Calculated properties

- monoclinic europium orthosilicate [C2/m]: r2SCAN meta-GGA calculated band-gap energy 0.40 eV [experiment: Eu2SiO4 (P21/c): band gap 2.5 eV (295 K, optical absorption edge)]
- monoclinic sodium orthoantimonate [P2/c]: r2SCAN+rVV10 E_form -1.88 eV atom⁻¹ [experiment: Na3SbO4 (phase not stated): formation enthalpy -346.4 kcal/mol]
- orthorhombic HfO7SSe [Pmn21]: r2SCAN meta-GGA mass per unit volume 4.33 g cm⁻³, signed distance to the hull of all other phases (positive above) 31 meV atom⁻¹, crystal binding energy relative to isolated atoms 5.09 eV atom⁻¹
- Cr3BC [Cmcm]: DFT (PBE) mass per unit volume 6.45 g cm⁻³, signed distance to the hull of all other phases (positive above) 38 meV atom⁻¹, crystal binding energy relative to isolated atoms 5.54 eV atom⁻¹, N(E_F) 0.82 per eV per atom
- trigonal AlO6PSn2 [P-31c], start: r²SCAN: GW (G0W0@r2SCAN) calculated band-gap energy 2.73 eV
- W6CoP2 [P-4m2]: r2SCAN meta-GGA magnetization M 0.00 Bohr magnetons per atom
- tetragonal HfLuTe [I4/mmm]: r2SCAN+rVV10 E_form -0.74 eV atom⁻¹
- SrLaFeO4 [I4mm]: r2SCAN linear response, mean field mean-field Néel temperature T_N from linear-response theory 856 K
- Li2CdSnSe4 [Pmn21]: HSEsol magnetization M 0.00 Bohr magnetons per atom
- cubic BeCl3Cs [Pm-3m]: r2SCAN meta-GGA mean atomic volume 22.4 A^3/atom
- rhombohedral Cl3Li6N [R3m]: r2SCANh mean atomic volume 15.6 A^3/atom
- trigonal AcCsMo2O8 [P-3m1]: HSE06 hybrid DFT E_form -2.46 eV atom⁻¹
- Na2Ag2GeO4 [Pban]: r2SCAN meta-GGA magnetization M 0.00 Bohr magnetons per atom
- orthorhombic CsF5NiPd [Imma]: r2SCAN+U E_form -2.21 eV atom⁻¹
- monoclinic F8Fe3 [C2/m]: r2SCAN+U+rVV10 E_form -2.53 eV atom⁻¹
- orthorhombic CuMnO4Rh [Imma]: r2SCAN meta-GGA mean atomic volume 10.5 A^3/atom